DFT results

Task: estimate the MACE-MPA-0 (machine-learned potential) result for Ni3Te2 (space group P21/m).
Answer: energy of formation -0.19 eV/atom

Task: estimate the PBE0@PBE result for a nanosheet of orthorhombic germanium selenide (number of layers: 3).
Answer: ionization energy 5.13 eV
In the lab, GeSe (orthorhombic layered, Pnma) shows an ionisation energy of 5.48 eV (XPS).

Q: What does WC give for MnCuKS2 (space group I-4m2)?
A: The net moment is 1.00 μB/atom.

Task: estimate the r2SCAN meta-GGA result for LaIrSi3 (space group I4mm).
Answer: density of states within about 0.2 eV of the Fermi level 0.300 states/eV per atom

Task: estimate the r2SCAN meta-GGA result for the (110) surface of zinc-blende InSb (space group F-43m) (13.8 Å film).
Answer: calculated smallest direct gap 0.849 eV
When bulk InSb (ZnS type, F-43m) is measured, the band gap is 0.17 eV (298 K).

Q: What does RPBE give for the (110) surface of Li4NH (space group I41/a) (8.5 Å film)?
A: The electron affinity is 1.21 eV.

Q: What does MACE-MPA-0 (machine-learned potential) give for a neutral Si-on-C antisite (site 3 of 5) in 15R-SiC (space group R3m) (40-atom cell, Si-rich)?
A: The defect formation energy is 3.80 eV.

Task: estimate the DFT (PBE) result for NbMoGe2Si2 (space group P1).
Answer: volume 15.1 Å³/atom

Task: estimate the DFT-LDA result for a neutral vacant tellurium site (site 3 of 6) in Mo3WSe2Te6 (space group P3m1) (36-atom cell, μi = μi(pure element)) (remark: doubtful: it includes the strain energy of another functional's geometry).
Answer: defect formation energy 2.85 eV

Task: estimate the HSE06 hybrid DFT result for the rocksalt cesium chloride(001) surface (13.8 Å thick film).
Answer: calculated band gap 5.85 eV
Measurements on bulk CsCl (Pm-3m) find a band gap of 8.2 eV.

Q: What does EAM (force field) give for the Zr2Cu(110) surface (space group C2/m) (12.0 Å thick film)?
A: The surface energy is 1.40 J/m2.

Q: What does HSE06@PBE give for the AlGa2P3(100) surface (space group Imm2) (11.7 Å thick film)?
A: The electron affinity is 3.98 eV.

Q: What does rSCAN give for WC-type molybdenum mononitride (space group P-6m2)?
A: The volume is 10.1 Å³/atom.
Experimentally, MoN (P63mc) has a volume of 10.01 Å³/atom (diffraction).

Task: estimate the DFT (PBEsol) result for SnTiP2N6 (space group Imm2).
Answer: mean electron mass 0.75 m_e

Q: What does GFN1-xTB (tight binding) give for InGa2Al3As5P (space group Cm)?
A: The volume is 22.8 Å³/atom.

Task: estimate the DFT (PBEsol) result for paratellurite (tellurium dioxide).
Answer: volume 14.4 Å³/atom
As measured, it has a volume of 14.70 Å³/atom (diffraction).